{"formula": "tetragonal As1 Co2 O6", "sg": "P4_2/mnm", "xc": "PBE", "formation energy [eV/atom]": -1.0}
{"formula": "CdBe3S4", "sg": "P-43m", "xc": "HSEsol", "net spin moment [μ_B/atom]": 0.0}
{"formula": "LiOH·3H2O", "sg": "P1", "xc": "r²SCAN+rVV10", "ρ [g/cm^3]": 1.50, "E_hull (compound itself excluded from the hull) [meV per atom]": 33, "cohesive energy [eV/atom]": 3.64}
{"formula": "trigonal Ag2 Ca1 Li1 P2", "sg": "P-3m1", "xc": "r2SCAN", "formation energy [eV/atom]": -0.6}
{"formula": "tetragonal Br2 I1 Rb1 Sn1", "sg": "P4/mbm", "xc": "r²SCAN+rVV10", "remark": "the crystal is unstable", "decomposition energy for loss of solid I [eV per I atom]": 0.49}
{"formula": "monoclinic P2 Se6 Sn1", "sg": "C2", "xc": "DD-RSH-CAM with spin-orbit coupling", "calculated bandgap difference (lowest direct − fundamental, DD-RSH-CAM) [eV]": 0.26}
{"formula": "monoclinic K4 Pd1 Sn4", "sg": "C2/c", "xc": "r2SCAN", "ρ [g/cm^3]": 3.85, "E_hull (compound itself excluded from the hull) [meV per atom]": -19, "cohesive energy [eV/atom]": 2.70}
{"formula": "hexagonal B2 Fe3 Nb1", "sg": "P6/mmm", "xc": "PBE", "ρ [g/cm^3]": 7.77, "E_hull (compound itself excluded from the hull) [meV per atom]": 83, "cohesive energy [eV/atom]": 6.07, "electronic density of states at the Fermi level N(EF) [per eV per atom]": 0.66}
{"formula": "cubic Al1 O2 Tl1", "sg": "Fd-3m", "xc": "PBE", "formation energy [eV/atom]": -2.1}
{"formula": "monoclinic Cl4 Cu1 Mn1", "sg": "C2/c", "xc": "r2SCAN", "V/N [Å³/atom]": 23}
{"formula": "monoclinic Fe1 O8 Re2", "sg": "C2/m", "xc": "HSE06", "site magnetic moment (max.) [Bohr magnetons]": 3.49, "magnetization [T]": 0.00}
{"formula": "Li4CuTeO6", "sg": "C2/m", "xc": "r2SCAN", "formation energy [eV/atom]": -1.7}
{"formula": "trigonal F1 Lu1 O2 Sr1", "sg": "P-3m1", "xc": "r2SCAN", "ρ [g/cm^3]": 7.24, "E_hull (compound itself excluded from the hull) [meV per atom]": 117, "cohesive energy [eV/atom]": 6.24}
{"formula": "triclinic P4 Pb3 Rb4 S15", "sg": "P1", "xc": "r2SCAN", "V/N [Å³/atom]": 30}
{"formula": "YIr2B2", "sg": "Fddd", "case": "no spin", "xc": "r2SCAN", "formation energy [eV/atom]": -0.8}
{"formula": "orthorhombic Cu1 Li2 O2", "sg": "Immm", "xc": "r2SCAN", "site magnetic moment (max.) [Bohr magnetons]": 0.64, "magnetization [T]": 0.00, "magnetic energy difference ΔE = E_other − EFM (lowest-energy other order) [meV per magnetic atom]": -4, "expt.": "ordered moment = 0.963 μB (orthorhombic Immm, single crystal, for Cu, 2 K, single-crystal neutron diffraction), saturation moment per atom = 0.198 μB (single crystal, in a saturating field, 1.45 K, pulsed-field magnetization to 60 T)"}
{"formula": "Sr2MnAs2", "sg": "Ibam", "xc": "r2SCAN", "formation energy [eV/atom]": -1.2}
{"formula": "monoclinic As1 Cl1 O4 Th1", "sg": "C2/m", "xc": "r2SCAN", "formation energy [eV/atom]": -2.5}
{"formula": "KCuWS4", "sg": "I-4", "xc": "r2SCAN", "V/N [Å³/atom]": 25}
{"formula": "tetragonal Ca1 Zn2", "sg": "I4_1/amd", "xc": "PBE", "ρ [g/cm^3]": 4.14, "E_hull (compound itself excluded from the hull) [meV per atom]": 47, "cohesive energy [eV/atom]": 1.63, "electronic density of states at the Fermi level N(EF) [per eV per atom]": 0.61}
{"formula": "tetragonal Bi1 Hg1 Rb1", "sg": "P4/nmm", "xc": "r2SCAN", "calculated bandgap energy [eV]": 0.0}
{"formula": "CsFeO2", "sg": "C2/c", "xc": "r²SCAN+U", "site magnetic moment (max.) [Bohr magnetons]": 3.63, "magnetization [T]": 0.00, "magnetic energy difference ΔE = E_other − EFM (lowest-energy other order) [meV per magnetic atom]": -176, "expt.": "CsFeO2 (Pbca): ordered moment = 3.9 μB (for Fe, neutron powder diffraction)"}
{"formula": "orthorhombic Ag2 Hg1 I2 S1", "sg": "Cmc2_1", "xc": "PBE", "ρ [g/cm^3]": 5.91, "E_hull (compound itself excluded from the hull) [meV per atom]": -3, "cohesive energy [eV/atom]": 2.06, "expt.": "Ag2 Hg1 I2 S1 (orthorhombic): density = 6.35 g/cm³ (X-ray density)"}
{"formula": "Lu4Mn", "sg": "P-3m1", "xc": "r2SCAN", "calculated bandgap energy [eV]": 0.0}